First-principles data

We ran HISS on the (010) face of Ga$_{3}$P$_{2}$As (Cc) (11.7 Å film) and found that its calculated lowest direct band-gap energy E$_{dir}$ is 2.608 eV.
We ran HISS on Bi$_{2}$ZnRa$_{2}$ (Ibam) and found that its calculated lowest direct band-gap energy E$_{dir}$ is 1.055 eV and its directionally averaged hole effective mass (harmonic mean) is 0.186 m₀.
When a sheet of C3NH5Br (P-1) (2 layers) is calculated with rVV10, the calculated lowest direct band-gap energy E$_{dir}$ is 3.631 eV.
When a (10$\bar{1}$1)-oriented film of AlP$_{3}$ (about 10 Å thick, with Ga for the outermost Al) is calculated with HSE06, the calculated lowest direct band-gap energy E$_{dir}$ is 1.373 eV.
We ran r2SCAN+D3(BJ) on a sheet of In3GaSe2S2 (Pm) (1 layer) and found that its calculated lowest direct band-gap energy E$_{dir}$ is 2.137 eV.
When the (110) face of MgBaH$_{4}$ (Cmcm) (11.8 Å film) is calculated with HISS, the calculated lowest direct band-gap energy E$_{dir}$ is 3.445 eV.
We ran HSE06 on the (001) surface of Cs2PaF7 (C2/c) (7.0 Å film) and found that its calculated lowest direct band-gap energy E$_{dir}$ is 6.715 eV.
When the (100) face of NbRhO$_{4}$ (I4$_{1}$md) (10.1 Å film) is calculated with HSE06, the calculated lowest direct band-gap energy E$_{dir}$ is 0.798 eV.
We ran r2SCAN on the (11-20) surface of Hg2Zn3Se2Te3 (R3m) (6.5 Å film) and found that its calculated lowest direct band-gap energy E$_{dir}$ is 1.429 eV.
We ran HISS+SOC on In5AsSb4 (I-4) and found that its calculated lowest direct band-gap energy E$_{dir}$ is 0.296 eV.
In the lab, bulk Sr2Nb2O7 (layered perovskite, Cmc21) shows a band gap of 3.87 eV (powder, UV-vis diffuse reflectance spectroscopy). We ran HSE06 on the (110) face of Sr$_{2}$Nb$_{2}$O$_{7}$ (strontium pyroniobate) (C2/m) (11.2 Å film) and found that its calculated lowest direct band-gap energy E$_{dir}$ is 5.696 eV.
We ran PBEsol on the (110) face of PdCsBr$_{3}$ (C2/c) (6.3 Å film) and found that its calculated lowest direct band-gap energy E$_{dir}$ is 1.131 eV.
We ran HISS on Cd$_{2}$OS (Cm) and found that its calculated lowest direct band-gap energy E$_{dir}$ is 1.696 eV.
We ran HSE06 on the (110) face of SbPS$_{4}$ (antimony thiophosphate) (C222$_{1}$) (10.9 Å film) (remark: doubtful: the cells may differ in a second way, such as a distortion that only some of them made, so their differences needn't come from the stated change) and found that its calculated lowest direct band-gap energy E$_{dir}$ is 2.992 eV.
When the (010) face of Ge$_{5}$S$_{2}$SeTe$_{2}$ (Cm) (5.9 Å film) is calculated with HSE06, the calculated lowest direct band-gap energy E$_{dir}$ is 0.823 eV.
We ran HSE06 on the (11$\bar{2}$0) face of CuBa$_{2}$LiP$_{2}$ (P$\bar{6}$m2) (8.6 Å film) and found that its calculated lowest direct band-gap energy E$_{dir}$ is 1.428 eV.